DFT results

SevenNet-l3i5 (machine-learned potential) run on ordered HgSe0.5S0.5 (space group P-4m2, no. 115), biaxially strained by -3.6% in the (100) plane, cell otherwise fixed (remark: without LO-TO splitting) finished: ω_max(Γ) = 243 1/cm
GGA-PBEsol run on ordered GeS0.5Se0.5, two-dimensional crystal, under an in-plane biaxial strain of +2% (remark: without LO-TO splitting) finished: ω_max(Γ) = 318 1/cm
PET-OMat-S (machine-learned potential) run on RbAu3BrICl2 (space group P4/mmm, no. 123) (remark: doubtful: it relaxed to a cell whose proportions differ from the given one's by over 8%; without LO-TO splitting) finished: ω_max(Γ) = 297 1/cm
PET-OMAD-S (machine-learned potential) run on yttrium scandium indium nitride YScIn4N6 (space group Cm, no. 8) (remark: without LO-TO splitting) finished: ω_max(Γ) = 570 1/cm
GGA-PBEsol run on lead tin sulfide Pb2SnS3 (space group Immm, no. 71) (remark: without LO-TO splitting) finished: ω_max(Γ) = 209 1/cm
Stillinger-Weber (force field) run on Zn3SSeTe (space group P3m1) (remark: without LO-TO splitting) finished: ω_max(Γ) = 422 1/cm
GGA-PBEsol run on strontium zirconium titanium oxide Sr2ZrTiO6 (space group I4/m, no. 87), +1% strain along the [001] axis, no transverse cell relaxation (remark: without LO-TO splitting) finished: ω_max(Γ) = 794 1/cm
PBE+D3(BJ) run on Al4TeSe2S (space group P3m1, no. 156), using the Ga4TeSe2S cell parameters (remark: without LO-TO splitting) finished: ω_max(Γ) = 460 1/cm
GGA-PBE run on HfZr (space group P-6m2), +1% biaxial strain in the (0001) plane (remark: without LO-TO splitting) finished: ω_max(Γ) = 130 1/cm
rigid-ion Morse (force field) run on Ba2SrZr3O9 (space group P-3m1) (remark: without LO-TO splitting) finished: ω_max(Γ) = 929 1/cm
PET-OMat-S (machine-learned potential) run on CoPd3Ge2Si2 (space group P4mm, no. 99) (remark: without LO-TO splitting) finished: ω_max(Γ) = 307 1/cm
PBE+D3(BJ) run on platinum sulfide PtS2 (space group P-3m1, no. 164) (remark: without LO-TO splitting) finished: ω_max(Γ) = 331 1/cm [measured: PtS2 (P-3m1): highest zone-centre phonon = 343 cm⁻¹ (film, Raman)]
optB88-vdW run on CsRbSnI6 (space group F-43m) (remark: without LO-TO splitting) finished: ω_max(Γ) = 153 1/cm
GGA-PBE run on nickeline (NiAs) (space group P63/mmc), -1% biaxial strain in the (0001) plane (remark: without LO-TO splitting) finished: ω_max(Γ) = 274 1/cm
EAM (force field) run on Co-Ni-Cu compound Co3NiCu2 (space group Cm, no. 8) (remark: without LO-TO splitting) finished: ω_max(Γ) = 307 1/cm
PET-MAD-S 1.6 (machine-learned potential) run on TaGeC2 (space group P63mc, no. 186), using the TaSiC2 cell parameters (remark: without LO-TO splitting) finished: ω_max(Γ) = 787 1/cm